crystal, space group, case, lab value, functional, theoretical bandgap energy [eV]
orthorhombic WAg2O4, "Pnn2, orthorhombic", -, "optical gap 3.22 eV (at an unstated temperature, on a commercial sample)", B3LYP, 3.58
CuAlTe2, I-42d, on the r2SCAN+rVV10 structure, "band gap 2.06 eV (chalcopyrite, 300 K)", an optimally tuned hybrid with spin-orbit coupling, 2.20
cubic spinel In2CdO4, -, r2SCAN-optimized structure, -, TASK, 2.62
rhombohedral FeBiO3, -, -, -, RPBE, 1.23